{"compound": "manganese gallium nitride Mn₃GaN", "space_group": "Pm3̄m", "system": "spin-restricted", "method": "r2SCAN meta-GGA", "average volume per atom [Å^3/atom]": 10.3, "measured": "Mn3GaN (Pm-3m): volume = 11.85 Å³/atom (diffraction)"}
{"compound": "Li2BeH4", "space_group": "I-42d", "method": "DFT (PBE)", "calculated energy band gap [eV]": 4.52}
{"compound": "lutetium chloride LuCl₃", "space_group": "Immm", "method": "DFT (PBE)", "mass per unit volume [g/cm³]": 3.55, "ΔE vs. competing phases [meV per atom]": 40, "cohesion energy [eV per atom]": 4.36, "measured": "LuCl3 (C2/m): density = 3.98 g/cm³"}
{"compound": "HgPo", "space_group": "Fm-3m", "method": "r2SCAN+rVV10", "magnetization M [μB per atom]": 0.00}
{"compound": "CsTaN₂Br₆", "space_group": "R3m", "method": "r2SCAN+rVV10", "mass per unit volume [g/cm³]": 4.46, "cohesion energy [eV per atom]": 3.85}
{"compound": "SrCaSiO4", "space_group": "Pnma", "method": "r2SCAN meta-GGA", "mass per unit volume [g/cm³]": 3.79, "ΔE vs. competing phases [meV per atom]": 13, "cohesion energy [eV per atom]": 6.14, "measured": "SrCaSiO4 (α'L, Pna21): density = 3.946 g/cm³ (X-ray density)"}
{"compound": "lithium titanium oxide Li₄Ti₃O₈", "space_group": "C2", "method": "r2SCAN+U", "formation energy per atom [eV per atom]": -2.95}
{"compound": "Ag7Fe2O2Cl9", "space_group": "Immm", "method": "a learned potential, which relaxed it where DFT didn't", "MLIP-relaxed volume [Å^3/atom]": 19.40, "formation energy from geometry optimization with a machine learning interatomic potential alone [eV per atom]": -0.835, "energy above hull after MLIP-only relaxation [meV per atom]": 44}
{"compound": "arsenolite (As₄O₆)", "space_group": "Fd3̄m", "method": "r2SCAN+D4", "average volume per atom [Å^3/atom]": 16.6, "measured": "volume = 16.98 Å³/atom (diffraction)"}
{"compound": "Eu₂IrCu₃ intermetallic", "space_group": "R3̄m", "method": "r2SCAN meta-GGA", "B0 [GPa]": 99}
{"compound": "lithium nickel boride LiNi₃B₂", "space_group": "Imma", "method": "r2SCAN meta-GGA", "mass per unit volume [g/cm³]": 5.91, "cohesion energy [eV per atom]": 4.95, "density of states at the Fermi level [per eV per atom]": 0.44}
{"compound": "Ba2OClF", "space_group": "Cmme", "method": "r2SCAN+rVV10", "calculated energy band gap [eV]": 3.91}
{"compound": "Ca₃NF₃", "space_group": "Pm3̄m", "method": "r2SCANh", "calculated direct gap Eg^dir [eV]": 3.26, "mass per unit volume [g/cm³]": 2.92, "ΔE vs. competing phases [meV per atom]": 33}
{"compound": "copper scandium sulfide Cu₃ScS₃", "space_group": "P3̄1m", "method": "r2SCAN, on the structure from HSE06", "r2SCAN electronic dielectric constant ε∞": 10.39}
{"compound": "tantalum manganese boride TaMn₂B₄", "space_group": "Immm", "method": "DFT (PBE)", "magnetization M [μB per atom]": 0.56}
{"compound": "Na3B5O9", "space_group": "C2", "method": "r2SCAN meta-GGA", "mass per unit volume [g/cm³]": 2.31, "ΔE vs. competing phases [meV per atom]": 54, "cohesion energy [eV per atom]": 5.97}
{"compound": "zinc cobalt oxide ZnCo₂O₃", "space_group": "Cc", "method": "r2SCAN meta-GGA", "magnetization M [μB per atom]": 0.00}
{"compound": "lithium copper telluride Li₃CuTe₂", "space_group": "I4̄2d", "method": "r2SCAN meta-GGA", "magnetization M [μB per atom]": 0.00}
{"compound": "BaEuZn2Si2", "space_group": "P-3m1", "method": "r2SCAN meta-GGA", "shear modulus G [GPa]": 41.8, "modulus of elasticity in tension [GPa]": 100}
{"compound": "SrNdFeO4", "space_group": "Cmcm", "method": "r2SCAN+U", "remark": "4f moments left out", "magnetization M [μB per atom]": 0.00}
{"compound": "rubidium tin oxide Rb₄SnO₃", "space_group": "P1̄", "method": "DFT (PBE)", "formation energy per atom [eV per atom]": -1.26}
{"compound": "sodium thallium zinc fluoride NaTlZn₂F₆", "space_group": "Pmc2₁", "method": "HSE06 hybrid DFT", "calculated energy band gap [eV]": 5.00}
{"compound": "yttrium iridium silicide YIrSi", "space_group": "P6̄m2", "method": "r2SCAN meta-GGA", "magnetization M [μB per atom]": 0.00}
{"compound": "BiSeCl", "space_group": "Pnma", "method": "r2SCAN+D3", "average volume per atom [Å^3/atom]": 28.0}
{"compound": "ilmenite-type ZnTiO3", "space_group": "R-3", "method": "r2SCAN meta-GGA", "average volume per atom [Å^3/atom]": 10.3}
{"compound": "WOCl₄", "space_group": "I4", "method": "r2SCAN+D4", "formation energy per atom [eV per atom]": -1.43, "measured": "formation enthalpy = -671.1 kJ/mol (298.15 K)"}
{"compound": "cesium arsenide Cs₃As₇", "space_group": "P2₁/m", "system": "spin-restricted", "method": "r2SCAN+rVV10", "average volume per atom [Å^3/atom]": 37.3, "measured": "Cs3As7 (Pbca): volume = 36.98 Å³/atom (diffraction)"}
{"compound": "cesium lithium lanthanum antimonide Cs₂LiLaSb₂", "space_group": "Ibam", "method": "r2SCAN meta-GGA", "average volume per atom [Å^3/atom]": 42.8}
{"compound": "lutetium zirconium boride LuZr₂B₂", "space_group": "P6₃/mmc", "method": "r2SCAN meta-GGA", "maximum local moment m_max [μ_B]": 0.31, "magnetization [T]": 0.15, "modulus of the electron spin polarization P(EF) [%]": 26, "energy gain of the FM state over the most stable alternative spin configuration [meV per magnetic atom]": 1.1}
{"compound": "Si₂B₂O₇", "space_group": "C2", "method": "r2SCAN meta-GGA", "mass per unit volume [g/cm³]": 2.57, "ΔE vs. competing phases [meV per atom]": 14, "cohesion energy [eV per atom]": 6.57}
{"compound": "Ba2Sr2Ta2O9", "space_group": "P-3m1", "method": "HSE06 hybrid DFT", "magnetization M [μB per atom]": 0.00}
{"compound": "K2BaTiS4", "space_group": "I-42m", "method": "r2SCAN+rVV10", "formation energy per atom [eV per atom]": -1.76}